DFT results

crystal  space group  functional  mean atomic volume [Å³/atom]  measured
Tl2SeI2Br4  I4/m  r2SCAN+rVV10  32.7  -
PtGaSe  P21/c  r2SCAN  18.8  -
Pd5Pb2Se6  R-3m  r2SCAN  21.6  -
AlMg2Li4Si  P-4m2  r2SCAN  17.1  -
VScB4  Cmmm  r2SCAN  9.2  -
MgPd4In3  Im-3m  PBEsol  16.7  -
AuSiAs  R3m  r2SCAN  22.6  -
La2BI2  P-3m1  PBE  37.0  -
RhCsAs  P4/nmm  r2SCAN+rVV10  33.1  -
IrNiLuB  P3212  PBE  14.3  -
Zr3Te4  P2/m  r2SCAN+D4  27.7  -
Nowotny–Juza ZnLiAs  -  r2SCAN+rVV10  17.0  -
ScBa2SbO6  Fm-3m  HSE06  13.8  -
RbC2O2  P4/mmm  r2SCAN+rVV10  17.4  -
SrH2  P42/mnm  HSE06  19.9  SrH2 (Pnma): volume 14.93 Å³/atom (293 K, diffraction)
Sn2SbTe  R-3m  r2SCAN  30.2  -